Computed values

Compound	Symmetry	System	Functional	Remark	Magnetic moment [Bohr magnetons per atom]	expt.
Mn2YGe2C	No. 123	strained +2.25% in shear between [100] and [001]	PBE	-	0.23	-
KNa5NiO4	Cc	-	r2SCAN	-	0.18	-
IrSr3LiO6	No. 167	under biaxial strain of -0.5% in the (0001) plane	PBE	-	0.18	-
GdTeO3F	P-1	-	PBE+U	-	1.17	-
ZnCoO2	No. 156	P3m1 ordering, 33% unlike pairs	PBE+U	-	0.75	-
1T-VSe2	P-3m1	-	rVV10	-	0.26	-
FePd	No. 187	-	PBEsol	-	1.57	Fe0.5Pd0.5 (alloy, Fm-3m): saturation moment per atom 1.604 μB
ReWS2Se2	No. 187	at 6 GPa	PBE+D3(BJ)	-	0.07	-
CdMn3Te4	P-3m1	-	LDA	not the ground state	1.49	-
CaRuO2S	P4/mmm	-	PBEsol	doubtful	0.11	-
MnFePtCo	P4mm	-1.5% uniaxial strain along [001]	PBEsol	-	2.14	-
AlMn3	No. 139	under biaxial strain of -2% in the (001) plane	PBE	-	0.39	-